Calculated properties

1. Zr2SSe2Te, 2D sheet, biaxially strained in plane by +2%: DFT (PBE) (remark: doubtful) density of states within about 0.2 eV of the Fermi level 0.077 states/eV per atom
2. molybdenum diselenide, 2D sheet: AM05 ionization potential 5.33 eV
3. AuCu3-type In3Sc (Pm-3m, cubic), biaxially strained by -2% in the (001) plane: PET-MAD-S 1.6 (machine-learned potential) volume 22.1 Å³/atom [experimental value: unstrained In3Sc (Pm-3m): volume 22.18 Å³/atom (diffraction)]
4. Ti2LaKO6 (Pmm2, orthorhombic): DFT (r2SCAN) (remark: doubtful) formation energy -3.35 eV/atom
5. InSbTe3, sheet, +3.2% biaxial strain in its plane: DFT (PBE) (remark: doubtful) electron affinity 4.95 eV
6. Zr3HfO8 (Amm2, orthorhombic): DFT (PBE) calculated smallest direct gap 4.235 eV
7. Pd5SiSn (R3m), at 12 GPa: DFT (PBE) density of states within about 0.2 eV of the Fermi level 0.361 states/eV per atom
8. Cr4CdCaO8 (Pmmn, orthorhombic): PBE+U formation energy -2.39 eV/atom
9. In4Sb3P (P-43m, cubic): MACE-MPA-0+D3(BJ) (machine-learned potential) volume 32.3 Å³/atom
10. In2AlP2As (Imm2): DFT (PBEsol) calculated smallest direct gap 0.986 eV
11. Ge2Si (C2/m, monoclinic), biaxially strained by +0.5% in the (010) plane: DFT (PBEsol) lattice constant a 17.32 Å, lattice constant b 3.952 Å, lattice constant c 7.962 Å, density 4.341 g/cm³, mean distance to the nearest neighbour 2.408 Å, shortest distance from Si to its first shell of neighbours 2.365 Å
12. MgGeN2 (R-3m), -0.8% uniaxial strain along [0001]: DFT (PBE) lowest optical phonon at the zone centre (negative if imaginary) 206.7 cm⁻¹, mean electronic relative permittivity 6.351, long-wavelength refractive index (mean over directions) 2.520, birefringence (extraordinary less ordinary index) -0.230
13. Mg2PbSe3 (P-3m1, trigonal): DFT (r2SCAN) volume 23.4 Å³/atom
14. ZnGa (P4/mmm, tetragonal), at the lattice parameters of AgZn: DFT-LDA (remark: without LO-TO splitting) highest zone-center phonon 151 cm-1
15. NiCoFe (Imm2, orthorhombic), uniaxial strain ∥ [010]: -1%: DFT (PBEsol) volume 10.7 Å³/atom
16. SbTaBr8 (P2/m, monoclinic): DFT-LDA (remark: doubtful: it includes the strain energy of another functional's geometry) formation energy -1.07 eV/atom
17. vacancy-ordered double perovskite Rb2TiCl6 (Fm-3m): DFT (PBE) lowest optical phonon at the zone centre (negative if imaginary) 22.82 cm⁻¹
18. AlGa3Sc3N7 (Cm, monoclinic): DFT (r2SCAN) formation energy -1.18 eV/atom
19. Y2LuLaO6 (P3m1, trigonal), biaxially strained by -1.5% in the (0001) plane: DFT (PBE) lattice constant a 3.656 Å, lattice constant c 12.05 Å, density 6.998 g/cm³, mean distance to the nearest neighbour 2.280 Å, shortest distance from Y to its first shell of neighbours 2.196 Å, longest distance from Y to its first shell of neighbours 2.580 Å
20. wurtzite gallium nitride, biaxially strained by +1% in the (0001) plane: PBE+D3(BJ) calculated band gap 1.87 eV [experimental value: unstrained GaN (P63mc): band gap 3.5 eV (bulk)]
21. AlGa5As6 (Cm, monoclinic), under biaxial strain of +1.5% in the (001) plane, other dimensions fixed: DFT (PBE) (remark: doubtful: the gap is so narrow that the bands may be crossed or inverted) calculated smallest direct gap 0.124 eV
22. PdRuCu6N2 (P4/mmm, tetragonal): DFT (PBE) volume 11.7 Å³/atom
23. ZnTi (R-3m, rhombohedral): MACE-MPA-0 (machine-learned potential) energy relative to the CsCl type structure 171.6 meV/atom
24. GaAlIn2Se6 (Cm, monoclinic): DFT (PBEsol) (remark: doubtful: it includes the strain energy of another functional's geometry) formation energy -0.53 eV/atom